DFT results

rhombohedral ordered In0.5Ga0.5Se (space group R3m) (under uniaxial strain of +3.6% in the [11-20] direction) was studied in PBE+D3(BJ), where its average transverse strain equals -0.989 %.

Within Stillinger-Weber (force field), a 2D slab of MoSSe (biaxially strained in plane by -1.5%) is found to have a lowest zone-centre optic mode frequency (negative when imaginary) of 134.7 cm^-1.

monoclinic ordered Mg0.5Zn0.5WO4 (space group P2) (+3% biaxial strain in (001), no Poisson relaxation) was studied in DFT (PBE), where its lowest zone-centre optic mode frequency (negative when imaginary) equals 66.41 cm^-1, its ε_∞ (isotropic average) equals 4.653 and its zero-frequency electronic refractive index (directional average) equals 2.157.

Within rev-vdW-DF2, trigonal WSeTe (space group P-3m1) (P-3m1 site ordering, fraction of unlike pairs = 14%) is found to have a density of 9.417 g/cm³, an average distance from each atom to its closest neighbor of 2.616 angstrom, a cell length a of 3.418 angstrom and a cell length c of 27.22 angstrom.

A sheet of MoSe2 (+0.75% biaxial strain in its plane) was studied in DFT-LDA, where its EA equals 4.30 eV.

hexagonal Ta3Te2Se (space group P-6m2) was studied in DFT (PBE), where its calculated bandgap equals 0.00 eV.

Within PET-MAD-S 1.6 (machine-learned potential), tetragonal CuAuTi2Si4 (space group P-4m2) is found to have a lowest zone-centre optic mode frequency (negative when imaginary) of 73.21 cm^-1.

Within TPSS, rhombohedral PbGa4Si (space group R3m) is found to have a density of states within about 0.2 eV of the Fermi energy of 0.419 states/eV per atom.

hexagonal MoTaN2 (space group P-6m2) (external pressure of 6 GPa) was studied in BLYP, where its mean atomic volume equals 10.8 Å3/atom.

Within DFT (PBE), orthorhombic RuMoSr2Ba2O8 (space group Amm2) (under biaxial strain of +2% in the (001) plane) is found to have a cell length a of 5.706 angstrom, a lattice parameter b of 5.710 angstrom, a cell length c of 13.11 angstrom, a density of 6.025 g/cm³, an average distance from each atom to its closest neighbor of 2.175 angstrom and a min. Mo–1NN distance of 1.961 angstrom.

Within Stillinger-Weber (force field), trigonal Hg6SSe4Te (space group P3m1) (remark: without LO-TO splitting) is found to have a maximum zone-center phonon frequency (no LO-TO splitting) of 331 cm^-1.

Within DFT (PBEsol), tetragonal TaZr2HfO8 (space group P-4m2) is found to have a cell length a of 3.567 angstrom, a cell length c of 10.20 angstrom, a density of 8.573 g/cm³, an average distance from each atom to its closest neighbor of 2.066 angstrom, a min. Zr–1NN distance of 2.074 angstrom and a longest Zr bond length in the first coordination shell of 2.354 angstrom.

Hf3MoN2 (space group Amm2) (+2.4% uniaxial strain along [001]) was studied in DFT (PBE), where its mean atomic volume equals 14.8 Å3/atom.

Within r2SCAN meta-GGA, rock-salt VH (space group Fm-3m) (remark: without LO-TO splitting) is found to have a maximum zone-center phonon frequency (no LO-TO splitting) of 1059 cm^-1.

Ga2TeSe (space group P-6m2) (at 2 GPa) was studied in DFT-LDA, where its mean atomic volume equals 25.1 Å3/atom.

monoclinic ordered Zr0.5Ti0.5O2 (space group Cm) ([010] axis strained by +1.6%, remaining dimensions unchanged) was studied in DFT (PBEsol), where its calculated minimum direct energy gap equals 3.186 eV. Experiment gives unstrained Zr0.5Ti0.5O2 (alloy, Pbcn) a band gap of 3.65 eV (diffuse reflectance at room temperature).